| Formula | Symmetry | System | Method | Remark | Result | experiment |
|---|---|---|---|---|---|---|
| TiSSe | I212121 | +1% uniaxial strain along [010] | WC | - | effective mass of electrons 1.35 m0 | - |
| PuIn<sub>3</sub> | P4/mmm | +0.8% equibiaxial strain in (001) | PET-OMat-S (machine-learned potential) | not the ground state | elastic strain energy 0.752 meV per atom; average in-plane stress (tensile positive) 0.594 GPa | - |
| Ir<sub>5</sub>Ge | C2/m | - | DFT-PBEsol | - | mean first-shell distance at the Ir site 2.788 Å | - |
| Ta<sub>2</sub>Au<sub>9</sub>Ni | P4/mmm | - | EAM (force field) | doubtful: it relaxed to a cell whose proportions differ from the given one's by over 8%; without LO-TO splitting | highest phonon wavenumber at q = 0 (without LO–TO splitting) 143 cm-1 | - |
| Pd<sub>2</sub>As | Cmc2<sub>1</sub> | - | AM05 | - | calculated energy band gap 0.00 eV | Pd2As (Fe2P type (C22), P-62m): band gap 0 eV (a metal, no gap) |
| Nb<sub>6</sub>Cu<sub>7</sub> | R-3m | - | DFT-HSE06 | - | minimum optical phonon frequency ω<sub>min</sub> at the Γ point (imaginary modes negative) 85.30 cm-1 | - |
| Y2Ni2Ga3 | C2/m | +4.5% shear strain between [010] and [001] | DFT-PBEsol | - | electronic density of states near the Fermi level (within about 0.2 eV) 0.701 states/eV per atom; elastic strain energy 8.113 meV per atom; shear stress 3.420 GPa | - |
| A15 Ta<sub>3</sub>Au | - | [110] axis strained uniaxially by +2.4% | DFT-PBEsol | - | average volume per atom 17.5 Å^3/atom | unstrained Ta3Au (Pm-3n): volume 17.78 Å³/atom (diffraction) |